DFT results

When the SnGe₃Te₄(110) surface in #221 is calculated with r2SCAN+rVV10, the surface energy is 0.4 J/m2.
We ran DFT (r2SCAN) on the (101) surface of Hf3Ni7 in P-1 (no spin) and found that its surface energy is 2.4 J/m2.
We ran DFT (r2SCAN) on the ScAu₂Al(110) surface in #225 and found that its work function is 4.0 eV.
When Cs₂PdH₆ in #225 is calculated with the RPA on a reaction (on r2SCAN's orbitals), the mean energy to give off all its H2 by the RPA is 0.67 eV per molecule.
When gallium arsenate (GaAsO₄) in #20 is calculated with DFT (r2SCAN), the volume is 15 Å³/atom. Measurements on GaAsO4 (P3121) find a volume of 13.63 Å³/atom (293 K, diffraction).
We ran GW (G0W0@HSE06) on CdBeS₂ in #33 and found that its computed band gap is 4.3 eV.
When the Y₂Ru(201) surface in #62 is calculated with DFT (r2SCAN) (remark: perhaps lowered by a distortion), the surface energy is 0.9 J/m2.
When MgInAlS₄ in #82 is calculated with AFQMC on cohesion (with the RPA's size correction), the cohesive energy by AFQMC is 4.075 eV per atom and the share of the cohesive energy that comes from correlation is 34 %.